Calculated properties

* MoTe2, Ta substituting for Mo in a sheet, 1 in 12: r2SCAN calculated widest DOS gap near the Fermi level E_F 1.052 eV, calculated energy gap between occupied and unoccupied states 0.000 eV
* Ga₂Se₅ (I4/m), Si on the Ga site, 1 of 8 replaced: HSE06 calculated widest DOS gap near the Fermi level E_F 2.191 eV, calculated energy gap between occupied and unoccupied states 0.000 eV
* rhombohedral SrUO₄, S on the O site (10-fold site), 6.25% S doping: HSE06 calculated widest DOS gap near the Fermi level E_F 3.338 eV, calculated energy gap between occupied and unoccupied states 3.338 eV
* MgIn₂HfO₆ (R3), Ga on the In site (site 1 of 2), 1 of 8 replaced: HSE06 calculated widest DOS gap near the Fermi level E_F 4.299 eV, calculated energy gap between occupied and unoccupied states 4.299 eV
* Al₃N₂P (Cm): r2SCAN calculated widest DOS gap near the Fermi level E_F 0.566 eV, calculated energy gap between occupied and unoccupied states 0.566 eV
* LaGaSe₂ (Pmn2₁): r2SCAN calculated widest DOS gap near the Fermi level E_F 1.944 eV, calculated energy gap between occupied and unoccupied states 1.944 eV
* La3SO3 (R-3), neutral S vacancy, 28-atom cell: r2SCAN calculated widest DOS gap near the Fermi level E_F 2.607 eV, calculated energy gap between occupied and unoccupied states 0.327 eV
* LiYB₄H₁₆ (P-42m): GW (G0W0 from r2SCAN) calculated widest DOS gap near the Fermi level E_F 8.824 eV, calculated energy gap between occupied and unoccupied states 8.824 eV
* Bi2Si3O9 (P63/m), Mn substituting for Si, 1 in 6: HSE06 calculated widest DOS gap near the Fermi level E_F 2.659 eV, calculated energy gap between occupied and unoccupied states 2.659 eV, cell spin magnetic moment 3 μ_B, largest on-site spin moment 2.479 μ_B
* berndtite (SnS₂) (P-3m1), Be on the Sn site, 1 of 9 replaced: M05-2X calculated widest DOS gap near the Fermi level E_F 1.471 eV, calculated energy gap between occupied and unoccupied states 0.000 eV, cell spin magnetic moment 2 μ_B, largest on-site spin moment 0.249 μ_B [experimental value: undoped SnS2 (berndtite, P-3m1): band gap = 2.1 eV]
* HZn₂BO₄ (P2₁), Fe on the Zn site (site 2 of 2), 1 of 8 replaced: PBEsol (remark: doubtful) calculated widest DOS gap near the Fermi level E_F 1.757 eV [experimental value: undoped HZn2BO4 (P21): band gap = 5.33 eV (powder, 295 K, diffuse reflectance)]
* Ba₂LaTaO₆ (R-3): HSE06 calculated widest DOS gap near the Fermi level E_F 5.148 eV, calculated energy gap between occupied and unoccupied states 5.148 eV